| formula | symmetry | case | measured | method | result |
|---|---|---|---|---|---|
| Bi4Ti3O12 | Pc | - | Bi4Ti3O12 (Fmmm): volume = 12.97 Å³/atom (diffraction) | r²SCAN | volume 12.9 Å³/atom |
| PtCuZn2 | I4/mmm | - | - | r²SCAN | calculated band gap 0.00 eV |
| TaNb3N5 | Cm | (010) surface | - | GGA-PBEsol | work function 3.32 eV |
| Nb4VTe4 | I4/m | - | - | r²SCAN | energy of formation -0.46 eV/atom |
| brannerite-type MgV2O6 | C2/m | - | - | HSE | calculated band gap 4.16 eV |
| Nb3SbSe6 | P6322 | - | - | r2SCAN+rVV10 | net moment 0.00 μB/atom |
| Cu4Pd12Se3S4 | I-43m | - | - | r²SCAN | density 8.69 g/cm³; energy above competing phases 29 meV/atom; cohesive energy 3.94 eV/atom; states at Fermi level 0.34 per eV per atom |
| LiSr4BiTe3 | P4/nmm | (001) facet | - | r2SCAN+rVV10 | surface energy 0.42 J/m2 |
| Y2HfN3 | P63/mmc | - | - | r²SCAN | density 8.19 g/cm³; energy above competing phases 99 meV/atom; cohesive energy 6.71 eV/atom; states at Fermi level 0.22 per eV per atom |
| HfTa2Nb2W12Os2 | C2/m | - | - | r²SCAN | energy above competing phases 21 meV/atom; cohesive energy 7.90 eV/atom; states at Fermi level 0.30 per eV per atom |
| Be2Al3As3Te2 | R3m | - | - | r²SCAN | net moment 0.00 μB/atom |
| LiPt | P-6m2 | - | - | GGA-PBEsol | net moment 0.00 μB/atom |
| Ti4SiB6 | P-6m2 | - | - | r²SCAN | density 4.39 g/cm³; energy above competing phases 45 meV/atom; cohesive energy 6.52 eV/atom; states at Fermi level 0.17 per eV per atom |
| In2Se3 | Cm | - | In2Se3 (beta' (monoclinic, layered), C2/m): bulk modulus = 41.7 GPa (powder, synchrotron XRD in diamond anvil cell) | r2SCAN+rVV10 | bulk modulus 37 GPa |
| BaSrI4 | P2/m | - | - | HSE | calculated least direct gap 4.43 eV; calculated band gap with spin-orbit coupling 4.15 eV |
| YCu3Al2 | Cmmm | - | - | r²SCAN | calculated band gap 0.00 eV |